According to HSE06, MgCd$_{3}$Zn$_{2}$S$_{6}$ (P3m1) (-2% biaxial strain in the (11-20) plane) has a computed band gap of 2.5 eV.
According to r2SCAN-L, FeCu (P4/mmm) has a computed band gap of 0.0 eV.
According to HSE06, Ga4Al2PSb5 (P3m1) (+0.75% uniaxial strain along [1-100]) has a computed band gap of 0.4 eV.
According to LDA, a 2D sheet of GST-124 (-1% uniaxial strain along a shortest lattice vector) has a computed band gap of 0.3 eV.
According to LDA, a 2D sheet of titanium(IV) telluride has a computed band gap of 0.0 eV.
At the HSE06 level, TaW$_{7}$ (C2/m) (+1.6% uniaxial strain along [100]) shows a computed band gap of 0.0 eV.
According to HSE06, RbOsF$_{6}$ (R$\bar{3}$m) has a computed band gap of 3.6 eV.
According to PBEsol+D3(BJ), La$_{2}$AgAuO$_{4}$ (P$\bar{1}$) (+2% uniaxial strain along [010]) has a computed band gap of 1.9 eV.
According to HSE06, Mo$_{2}$VSe$_{2}$Te$_{4}$ (P3m1) has a computed band gap of 0.0 eV.
At the SCAN0 level, MgS (P63mc) (started as P63mc) shows a computed band gap of 5.7 eV.
As measured, unstrained Nb2O5 (phase not stated) has a band gap of 3.48 eV. At the HSE06 level, R-diniobium pentoxide (+1.5% biaxial strain in the (100) plane, other dimensions held) shows a computed band gap of 3.9 eV.
At the LAK level, TaNb$_{2}$N$_{3}$ (Immm) (at 6 GPa) shows a computed band gap of 0.0 eV.
At the B1WC level, BaPb2Te3 (P-3m1) shows a computed band gap of 1.8 eV.
Experiment gives CuScO2 (R-3m) an optical gap of 3.88 eV (3-layer polytype, powder, UV-vis absorption spectra). According to HSE06, delafossite CuScO2 (R-3m) has a computed band gap of 3.6 eV.
According to HSE06+D3(BJ), C$_{10}$H$_{6}$Cl$_{2}$N$_{2}$O$_{4}$ (P$\bar{1}$) has a computed band gap of 2.4 eV.
At the PBEsol level, V$_{3}$SnO$_{8}$ (P2) shows a computed band gap of 0.0 eV.
According to HSE06, Bi4P3Se (Pm) (remark: doubtful: it relaxed to a cell whose proportions differ from the given one's by over 8%) has a computed band gap of 0.0 eV.
According to HSE06, Rb2Na2Pb4SbAs3 (Cm) has a computed band gap of 0.6 eV.
At the r2SCAN level, Sn$_{7}$S$_{3}$SeTe$_{3}$ (R3m) (remark: doubtful: the gap is so narrow that the bands may be crossed or inverted) shows a computed band gap of 0.0 eV.
According to HSE06, GdOH (R-3m) (+3% biaxial strain in the (0001) plane, other dimensions held) has a computed band gap of 3.8 eV.
At the SCAN level, CB$_{4}$Cl$_{6}$O (R3m) (at 1 GPa) shows a computed band gap of 4.5 eV.
At the HSE06+D3 level, C$_{5}$FeO$_{5}$ (C2/c) (+2.4% biaxial strain in the (100) plane) shows a computed band gap of 4.9 eV.
At the HSE06+D3(BJ) level, Sb$_{4}$S$_{2}$Se$_{3}$Te (Pm) (on the lattice of In4S2Se3Te) shows a computed band gap of 0.4 eV.
At the HSE06 level, Cd$_{2}$HfZrN$_{4}$ (Cmmm) shows a computed band gap of 0.0 eV.